Crystal	Space group	Case	Theory	Result	measured
monoclinic PaOBr₃	C2/m, monoclinic	+2.4% shear strain between [100] and [010]	CHGNet 0.3.0+D3(BJ) (machine-learned potential)	lowest zone-centre optic mode frequency (negative when imaginary) 21.63 1/cm	-
monoclinic Sn₄S₅Se₃	Cm, monoclinic	-1% biaxial strain in the (001) plane	PBE0@PBE	computed smallest valence-to-conduction band gap at the same k-point 1.876 eV	unstrained SnS1.25Se0.75 (alloy, P-3m1): optical gap 1.71 eV (300 K, piezoreflectance)